Crystal	Space group	System	measured	Method	Remark	Result
Ba2MgSb2	Cmc21	-	-	HSE06	-	electronic part of the relative permittivity (ε$_{el}$) 8.53; refractive index n 2.92; birefringence magnitude 0.108; reflectance R (hν < E$_g$) 0.240; electronic contribution to the polarizability 32.5 Å³ per formula unit
antiperovskite Ho$_3$AlC	-	p-type conduction	-	r²SCAN + SOC	The undoped crystal's own electrons and holes change the coefficient by 10 μV/K or more up to 10²⁰ per cm³ at 300 K, up to 10²¹ at 600 K and up to 10²¹ at 900 K, and the second set's often at heavier doping and lower temperature too. Those values, of which some even have their sign reversed, hang on the overlap, and on giving electrons and holes the same relaxation time. r2SCAN can close a real gap. In the DFT code and without spin-orbit coupling, HSE06 gives these bands no gap	Seebeck coefficient S at T = 300 K and doping concentration 1e+18 cm⁻³ -32 μV/K; Seebeck coefficient S at T = 300 K and doping concentration 1e+19 cm⁻³ -29 μV/K; Seebeck coefficient S at T = 300 K and doping concentration 1e+20 cm⁻³ -5 μV/K; Seebeck coefficient S at T = 300 K and doping concentration 1e+21 cm⁻³ 50 μV/K
CsPb(CO3)F	P-6m2	-	volume = 18.35 Å³/atom (293 K, diffraction)	r2SCAN	-	volume 18.1 Å³ per atom
BaYCuSeS2	Cmcm	electrons	-	r²SCAN + SOC	-	Seebeck coefficient S at T = 300 K and doping concentration 1e+18 cm⁻³ -456 μV/K; Seebeck coefficient S at T = 300 K and doping concentration 1e+19 cm⁻³ -262 μV/K; Seebeck coefficient S at T = 300 K and doping concentration 1e+20 cm⁻³ -97 μV/K; Seebeck coefficient S at T = 300 K and doping concentration 1e+21 cm⁻³ -23 μV/K
Na$_2$Ni$_3$(PO$_4$)$_2$(OH)$_2$	C2/m	-	-	r²SCAN+U	without LO-TO splitting	highest Γ-point phonon frequency 3500 cm^-1
stibioclaudetite (SbAsO$_3$)	-	temp. 300 K	-	r²SCAN+rVV10	-	median v$_g$ of heat-carrying phonons along the κ$_{max}$ direction 1.5 km s⁻¹; median lifetime of the phonons responsible for heat conduction along the easiest heat-flow direction 9.0 ps
altaite (PbTe)	-	-	linear thermal expansion coefficient = 19.8 10⁻⁶/K (cubic, 300 K), Grüneisen parameter = 2 (approximate value), volume = 29.18 Å³/atom (diffraction), density = 8.16 g/cm³ (given as specific gravity)	r²SCAN+rVV10	-	direction-averaged coefficient of linear thermal expansion (CLTE) at 300 K 20.0 ×10⁻⁶ K⁻¹; Grüneisen parameter γ at 300 K 2.22; thermal pressure coefficient at 300 K 2.7 MPa/K; zero-point volume expansion 0.30 % of volume; 300 K volume 34.83 Å³ per atom; ρ(300 K) 7.98 g cm⁻³
C$_{14}$H$_{14}$Cu$_2$I$_2$N$_4$	P-1	-	-	r²SCAN+rVV10	-	maximum phonon wavenumber 3173 cm^-1; mean phonon frequency 1075 cm^-1; equivalent Debye temperature for the first phonon frequency moment 2061 K; width of the largest phonon bandgap 1355 cm^-1; zero-point energy correction 199.8 meV per atom; constant-volume specific heat capacity at 298 K 0.575 J g⁻¹ K⁻¹
SrZn$_2$Ti$_2$O$_7$	Imm2	-	-	r2SCAN	-	root-mean-square displacement of strontium atoms along a at 298 K 0.073 angstrom; Sr rms displacement from equilibrium along b, ⟨u_b²⟩^(1/2), at 298 K 0.091 angstrom; rms displacement of Sr along c at 298 K 0.094 angstrom; root-mean-square displacement of zinc atoms along a at 298 K 0.081 angstrom; Zn rms displacement from equilibrium along b, ⟨u_b²⟩^(1/2), at 298 K 0.103 angstrom; rms displacement of Zn along c at 298 K 0.089 angstrom
CuInTeS	I2$_1$2$_1$2$_1$	-	-	r²SCAN+rVV10	-	mean phonon frequency 149 cm^-1; equivalent Debye temperature for the first phonon frequency moment 286 K; width of the largest phonon bandgap 56 cm^-1; zero-point energy correction 27.7 meV per atom; constant-volume specific heat capacity at 298 K 0.279 J g⁻¹ K⁻¹
monoclinic Dy2O3	C2/m	holes	-	r²SCAN + SOC	-	Seebeck coefficient S at T = 600 K and doping concentration 1e+18 cm⁻³ 815 μV/K; Seebeck coefficient S at T = 600 K and doping concentration 1e+19 cm⁻³ 617 μV/K; Seebeck coefficient S at T = 600 K and doping concentration 1e+20 cm⁻³ 419 μV/K; Seebeck coefficient S at T = 600 K and doping concentration 1e+21 cm⁻³ 227 μV/K
CsW3Br3Cl4	P-31c	-	-	HSE06	-	electronic part of the relative permittivity (ε$_{el}$) 3.65; refractive index n 1.91; birefringence magnitude 0.005; reflectance R (hν < E$_g$) 0.098; electronic contribution to the polarizability 35.9 Å³ per formula unit